Computed values

HfZrGe2O8 (space group Cm), at 5 GPa; DFT-r2SCAN; static dielectric constant 11.7
titanium platinum silicide (TiPtSi) (space group F-43m), +3% biaxial strain in the (110) plane; DFT-PBEsol; V/N 17.1 A^3/atom
mercury magnesium telluride (HgMg3Te4) (space group P-43m); MS0; V/N 34.0 A^3/atom
Na5PS (space group P4/mmm); BEEF-vdW; me* 0.14 m_0
zirconium hafnium niobium selenide (Zr2HfNbSe8) (space group C2/m); optPBE-vdW; density of states within about 0.4 eV of the Fermi energy 0.365 states/eV per atom
barium gold cadmium germanide (BaAuCdGe2) (space group I-4m2); SCAN+rVV10; theoretical E_gap 0.00 eV
lanthanum nickel phosphide (LaNi2P2) (space group I4/mmm); DFT (LDA); V/N 14.6 A^3/atom [experiment: volume 15.47 Å³/atom (diffraction)]
Ga2AsN (space group P-4m2); DFT-PBEsol; V/N 16.4 A^3/atom